DFT results

compound	symmetry	system	method	remark	result	experimental value
ZnFe₂Se₄	#12	-	optB88-vdW	-	net magnetic moment μ 0.27 μB per atom	-
ordered In₀.₁₂₅Ga₀.₈₇₅Te₀.₃₇₅Se₀.₆₂₅	#156	biaxially strained by -3% in the (0001) plane	r2SCAN50	-	calculated bandgap 2.82 eV	-
NaZnAs	#194	-	PBEsol	-	mean atomic volume 21.5 Å³/atom	-
CoPd₂PtTe₆	#148	P = 1.5 GPa	r²SCAN	-	ΔV/V0 -1.962 %	-
FeAlO₄	#14	-	MACE-MPA-0 (machine-learned potential)	not the ground state	isotropic shear modulus μ (Hill approximation) 69.44 GPa; VRH-averaged elastic modulus E 177.9 GPa; νH 0.281; polycrystalline longitudinal elastic wave velocity vl 7.377 km s⁻¹; transverse elastic wave velocity in the polycrystal 4.072 km s⁻¹; Debye temperature derived from elastic moduli 633.4 K	-
MoRu₅	#65	biaxially strained by -2% in the (001) plane	PBEsol	-	D(E) averaged from about 0.2 eV below to about 0.2 eV above EF 1.039 states/eV per atom; E_strained − E_unstrained 17.23 meV atom⁻¹; ⟨σ∥⟩ (tension positive) -10.05 GPa	-
lanthanum cuprate	#64	biaxially strained by +1% in the (001) plane	r²SCAN	-	D(E) averaged from about 0.4 eV below to about 0.4 eV above EF 0.140 states/eV per atom; E_strained − E_unstrained 1.711 meV atom⁻¹; ⟨σ∥⟩ (tension positive) 2.132 GPa	-
GdNiAl4Ge2	R-3m	-	optPBE-vdW	-	D(E) averaged from about 0.2 eV below to about 0.2 eV above EF 0.210 states/eV per atom; near-EF spin polarization 5.31 %; maximum site-projected spin moment 6.743 μB	-
C15 ZrFe₂	-	biaxially strained by -1.5% in the (001) plane	PBEsol	-	net magnetic moment μ 0.94 μB per atom	unstrained ZrFe2 (C15, Fd-3m): saturation moment per atom = 1.07 μB (4.2 K)
anatase titanium dioxide	-	biaxially strained by -2% in the (001) plane	WC	-	mean atomic volume 11.3 Å³/atom	unstrained TiO2 (I41/amd): volume = 11.17 Å³/atom (diffraction)
Cd2HgZnS4	Pm	-	Stillinger-Weber (force field)	without LO-TO splitting	highest-frequency Γ mode without LO–TO splitting 425 cm⁻¹	-
BaLaFeHfO₆	#82	-	r²SCAN	not the ground state	net magnetic moment μ 0.50 μB per atom	-
sulfur	#63	-	HSE06+D3	-	mean atomic volume 25.8 Å³/atom	S (Fddd): volume = 25.52 Å³/atom (diffraction)
HgCu₃S₃Te	#156	-	HSE06	doubtful: it includes the strain energy of another functional's geometry	E_form -0.06 eV atom⁻¹	-
C₂₄H₁₈N₆	#2	biaxially strained by -1.2% in the (010) plane	HSE06+D3	-	calculated lowest direct bandgap 0.654 eV	-
C₆H₈Al₂O₄	#2	P = 4.5 GPa	mBEEF	-	calculated bandgap 2.89 eV	-
CuAu-ordered Ga2PAs	P-4m2	-1% biaxial strain in the (001) plane	PET-OMat-S (machine-learned potential)	-	mean atomic volume 22.0 Å³/atom	-
BaSrCdLaTe₄	#74	Imma configuration, 50% heteroatomic pairs	WC	doubtful: it includes the strain energy of another functional's geometry	E_form -1.32 eV atom⁻¹	-
NbPt	#166	-	r²SCAN	-	E_form -0.37 eV atom⁻¹	-
ordered SnS₀.₆₂₅Se₀.₁₂₅Te₀.₂₅	#10	-	PBEsol	-	E_form -0.39 eV atom⁻¹	-
FeCoNi₂B₄	#6	+3% axial strain along [100] at fixed cross-section	r²SCAN	-	D(E) averaged from about 0.2 eV below to about 0.2 eV above EF 0.427 states/eV per atom; E_strained − E_unstrained 10.56 meV atom⁻¹; uniaxial stress (+ tensile, − compressive) 13.89 GPa	-
C6F8O4	P-1	at 1.5 GPa	PBEsol+D3(BJ)	-	calculated bandgap 2.95 eV	-
YScSe	#129	biaxially strained by -1.6% in the (001) plane	r²SCAN	-	strain along the (001) plane normal 0.928 %	-
TiW2Al2	P4/mbm	-	SevenNet-l3i5 (machine-learned potential)	doubtful: it relaxed to a cell whose proportions differ from the given one's by over 8%	frequency of the lowest Γ-point optical mode (negative values denote imaginary frequencies) -79.73 cm⁻¹	-
ScFe2Ga4	I4/mmm	at 6 GPa	PBEsol	-	unit-cell edge length a 6.210 Å; lattice constant c 4.902 Å; ρ_calc 7.652 g/cm3; mean nearest-neighbor separation 2.496 Å; shortest Fe nearest-neighbour distance 2.451 Å; longest Fe–neighbour distance in the first coordination sphere 2.553 Å	-
TaTiV₂Pd₁₂	#139	-	r2SCAN-L	-	net magnetic moment μ 0.23 μB per atom	-
Fr₄NaAg₃S₄	#12	-	PBEsol	-	mean atomic volume 34.0 Å³/atom	-
mercurous iodide	#139	-	HSE06+D3	-	calculated bandgap 2.55 eV	band gap = 2.37 eV (at 300 K, by optical absorption, on a single crystal)
SnGe₅Se₆	#10	-	PET-OMat-S (machine-learned potential)	without LO-TO splitting	highest-frequency Γ mode without LO–TO splitting 175 cm⁻¹	-
FeCo4AgGa2	P4/mmm	-	SCAN+rVV10	-	D(E) averaged from about 0.2 eV below to about 0.2 eV above EF 0.522 states/eV per atom; near-EF spin polarization -28.01 %; maximum site-projected spin moment 2.858 μB	-
Cs₂PtAs₂	#63	-	r²SCAN	-	calculated bandgap 0.95 eV	-
Cu₂ZnSiSSe₃	#1	-	r²SCAN	-	mean atomic volume 20.3 Å³/atom	-